With r²SCAN, we obtain for a neutral Pt-on-Hf antisite defect (PtHf) (site 1 of 2) in Hf$_3$FePt$_{12}$ in P4/mmm (supercell of 32 atoms) an average displacement of first-nearest-neighbor atoms away from the defect site of 0.009 Å and a maximum change in position of a host atom of 0.085 Å. With PBEsol, we obtain for the (10$\bar{1}$0) facet of SrAu$_4$CuGa$_2$ in R$\bar{3}$m (thickness t = 5.1 Å) (remark: doubtful) an average DOS within approximately ±0.2 eV of the Fermi level of 0.450 states/eV per atom. With WC, we obtain for URuB$_4$ in Cmmm an average DOS within approximately ±0.4 eV of the Fermi level of 0.953 states/eV per atom. Calculations on TaSe$_4$ in P4/mcc with r²SCAN yield an average DOS within approximately ±0.4 eV of the Fermi level of 0.245 states/eV per atom. Calculations on MnCo$_2$Ru$_3$ in Amm2 with PBEsol yield an average DOS within approximately ±0.4 eV of the Fermi level of 1.133 states/eV per atom and an alloy formation enthalpy from the Amm2 parent compounds MnRu$_5$ and MnCo$_5$ of 9.076 meV per atom. Calculations on a Mg-for-Fe substitution (MgFe) in Rb$_3$FeO$_3$ in C2/m (1/6 substitution) with r2SCAN+rVV10 (remark: doubtful: it includes the strain energy of another functional's geometry) yield a substitutional energy of -0.7 eV. Calculations on the (100) facet of La$_3$NOS$_2$ in C2/m (thickness t = 7.8 Å) with vdW-DF yield an IP of 3.7 eV. Calculations on a neutral Ti-on-Zr antisite defect (TiZr) (site 1 of 2) in ordered Zr$_{1.5}$Ti$_{1.5}$Au in Pmm2 (supercell of 32 atoms) with vdW-DF3-opt2 yield an average DOS within approximately ±0.4 eV of the Fermi level of 1.149 states/eV per atom. With LDA+U, we obtain for TiWO$_3$ in C2/m an average DOS within approximately ±0.2 eV of the Fermi level of 0.559 states/eV per atom. With HSE06, we obtain for the (001) facet of LaFeF$_6$ in Fm$\bar{3}$m (thickness t = 4.3 Å) an EA of 3.9 eV. Calculations on the (010) facet of Ga$_2$AlAsSe$_3$ in Cm (thickness t = 7.7 Å) with HSE12 (remark: doubtful: the cells may differ in a second way, such as a distortion that only some of them made, so their differences needn't come from the stated change) yield a computed band gap of 2.9 eV. With r²SCAN, we obtain for V2Mo3 in R-3m a V/N of 15 Å³ per atom. Calculations on a neutral Al-on-Ga antisite defect (AlGa) (site 1 of 4) in Ga$_4$Al$_3$As$_7$ in Imm2 (28-atom supercell, elemental reference states) with PET-OMat-S (machine-learned potential) yield an energy of formation of -0.3 eV. With r2SCAN+SOC, we obtain for the (101) facet of Y$_4$ScCu$_5$ in P4/mmm (thickness t = 13.3 Å) an average DOS within approximately ±0.2 eV of the Fermi level of 0.665 states/eV per atom. With SevenNet-l3i5 (machine-learned potential), we obtain for a neutral Ga monovacancy (VGa) (site 1 of 3) in Y$_4$PtGa$_3$ in P1 (32-atom supercell, elemental reference states) an energy of formation of 1.8 eV. Calculations on the (10$\bar{1}$0) facet of AgGa$_3$Al in P6$_3$mc (thickness t = 7.7 Å) with WC (remark: doubtful: it includes the strain energy of another functional's geometry) yield a surface energy per unit area of 0.8 J/m2. Calculations on Ba$_4$Rh$_2$Ag in I$\bar{4}$2d with rMS-RPBEl yield an average DOS within approximately ±0.4 eV of the Fermi level of 0.481 states/eV per atom. With PBEsol, we obtain for a neutral Ti monovacancy (VTi) (site 2 of 7) in Ti$_{13}$Co$_2$ in P$\bar{1}$ (Ti-rich case, periodic cell with 30 atoms) an energy of formation of 1.2 eV. Calculations on the (010) facet of Sr$_2$CeO$_4$ in Pbam (thickness t = 15.4 Å) with r²SCAN yield an EA of 1.8 eV. Calculations on the (010) facet of Y$_3$Ni$_2$Si$_2$ in Immm (thickness t = 6.1 Å) with HSE06 yield a workfunction of 3.7 eV. With HSE06, we obtain for a neutral interstitial H atom ($\mathrm{H_{i}}$) in NbPdGe in P$\bar{6}$2m (supercell of 27 atoms) an average DOS within approximately ±0.4 eV of the Fermi level of 0.497 states/eV per atom. Calculations on the (100) facet of ZrAu$_2$ in I4/mmm (thickness t = 7.1 Å) with PBEsol yield a surface energy per unit area of 2.0 J/m2. Calculations on a Bi-for-Se substitution (BiSe) in Zr$_3$Se$_2$Te$_4$ in P$\bar{3}$m1 (1/8 substitution) with r2SCAN+D3(BJ) yield an a-axis length of 3.913 Å, a unit-cell parameter c of 19.65 Å, a mean distance between the dopant and its 3 nearest neighbours of 3.010 Å and a volumetric strain based on volume per atom of -0.096 %. Calculations on a neutral Nb-on-Au antisite defect (NbAu) in Nb$_5$Au$_2$ in I4/mmm (Au-rich case, periodic cell with 35 atoms) with HSE06 (remark: doubtful: it includes the strain energy of another functional's geometry) yield an energy of formation of 0.9 eV. With PBEsol, we obtain for the (101) surface of MoPt in P4/mmm (6.8 Å film) an average DOS within approximately ±0.2 eV of the Fermi level of 1.123 states/eV per atom. With HSE06, we obtain for a Mo-for-Zn substitution (MoZn) in trirutile ZnTa$_2$O$_6$ (1/4 substitution) (remark: doubtful: two programs disagree under PBEsol) a largest atomic spin magnetic moment of 1.402 Bohr magnetons. Calculations on a sheet of 2H-WTe2 in P63/mmc (4 layers) with rev-vdW-DF2 yield a computed band gap of 0.9 eV. Experiment gives WTe2 (1T' monolayer, Pmn21) a band gap of 0.06 eV (monolayer, film, ARPES). Calculations on Al$_5$N$_2$PSbAs in Cm with optB88-vdW (remark: doubtful: it includes the strain energy of another functional's geometry) yield an alloy formation enthalpy from the Imm2 parent compounds Al$_5$N$_2$PAs$_2$ and Al$_5$N$_2$PSb$_2$ of 20.13 meV per atom. With r²SCAN, we obtain for the (001) surface of AlNbO4 in P2/c (4.9 Å film) an IP of 7.1 eV. With HSE12, we obtain for the (010) facet of Cu$_2$AsSe$_2$S in Cmc2$_1$ (thickness t = 7.3 Å) (remark: doubtful: it includes the strain energy of another functional's geometry) a surface energy per unit area of 0.1 J/m2. Calculations on the (110) facet of TaW$_5$Mo$_4$ in P4/mmm (thickness t = 6.7 Å) with PBEsol yield a surface energy per unit area of 3.4 J/m2. With HISS, we obtain for Se substituting for Zn in ZnMoO4 in P2/c (1 in 4) a computed largest spacing between adjacent energy levels near the Fermi level of 2.915 eV, a computed energy gap between occupied and unoccupied states of 2.915 eV and a total magnetic moment per cell of 2 Bohr magnetons. When undoped ZnMoO4 (wolframite, P2/c) is measured, the band gap is 3.22 eV.